Simulation summary

r2SCAN gives Hf2GeN (P63/mmc) a mass per unit volume of 12.15 g/cm³, a ΔE vs. competing phases of 119 meV per atom, a cohesive energy of 6.59 eV/atom and a D(E_F) of 0.32 per eV per atom.

r2SCAN gives C-type lutetium(III) oxide (window: 120 400) a Raman shift of the strongest line from 120 to 400 cm⁻¹ of 393 cm^-1, a differential Raman cross-section per unit volume of the most intense peak between 120 and 400 cm⁻¹ of 94.9 10⁻⁹ per cm and steradian, a total Raman scattering efficiency in the 120–400 cm⁻¹ range (excluding LO modes) of 105.8 10⁻⁹ per cm and steradian, a fraction of the full spectrum's integrated Raman intensity due to the strongest line from 120 to 400 cm⁻¹ of 64 % and a frequency of the highest optical mode at q = 0 neglecting LO–TO splitting of 615 cm^-1. As measured, it has a highest zone-centre phonon of 612 cm⁻¹ (Raman).